Computed values

Ag2CdSiSeTe3 (Cm), (010) surface, 4.4 Å film; PET-OMat-S+D3(BJ) (machine-learned potential); E_surf 0.43 J/m2
monoclinic PdNb2S2Se4 (C2/m, No. 12); DFT-r2SCAN; near-Fermi-level density of states (DOS, window half-width ≈ 0.4 eV) 0.170 states/eV per atom
tetragonal Y4TaN5 (I4, No. 79), point defect As_N (6-fold site), 1-in-20 replacement; DFT-PBEsol; substitution energy 3.46 eV
hexagonal HfPdAs(10-10) surface (P-62m, No. 189), 17.2 Å thick; r2SCAN+SOC; workfunction 3.91 eV
hexagonal CrV2WN4 (P-6m2, No. 187); DFT-r2SCAN; lattice parameter along the a axis 2.769 Å; lattice constant c 10.65 Å
La3CoAl3Si2, (10-10)-oriented slab, thickness t ≈ 12 Å (ordered-cell indices); DFT-HSE06; near-Fermi-level density of states (DOS, window half-width ≈ 0.2 eV) 0.404 states/eV per atom
cubic CaCu3Ir4O12 (Im-3, No. 204), point defect Ag_Cu, 1-in-6 replacement; r2SCAN+rVV10; near-Fermi-level density of states (DOS, window half-width ≈ 0.4 eV) 0.631 states/eV per atom
monoclinic ZnSb2(0 0 1) surface (P21/c, No. 14), 12.9 Å thick; DFT-HSE06; electron affinity χ 4.04 eV
In2Ga2P3Sb (Cm); DFT-r2SCAN; near-Fermi-level density of states (DOS, window half-width ≈ 0.4 eV) 0.029 states/eV per atom
SrSnS2 (P21/m), (100) surface, 12.6 Å film; SevenNet-l3i5 (machine-learned potential); E_surf 0.37 J/m2
trigonal MgZn2O3(10-10) surface (P-3m1, No. 164), 7.8 Å thick; r2SCAN+D3(BJ); E_surf 2.61 J/m2
monoclinic Ag2AuGaF6(0 1 0) surface (C2/m, No. 12), 12.8 Å thick; DFT-PBEsol; ionization potential 6.43 eV
monoclinic Sr2AgAuO4 (C2/m, No. 12), point defect Ag_Sr^{0}, 24 atoms per supercell; B3LYP; calculated largest energy gap near the Fermi level 1.986 eV; calculated HOMO-LUMO gap 0.000 eV; maximum spin magnetic moment on a single atom 0.214 μ_B
cubic SrY2O4 (Fd-3m, No. 227); LAK; atomic volume 17.1 Å3/atom [observed: SrY2O4 (Pnma): volume = 14.58 Å³/atom (diffraction)]
monoclinic YHf2Zr3N6(1 0 0) surface (C2/m, No. 12), 6.9 Å thick; DFT-r2SCAN; workfunction 2.27 eV
Ta4FeRh, (101)-oriented slab, t ≈ 8 Å, outermost Fe atoms replaced with Co; DFT (LDA); workfunction 4.12 eV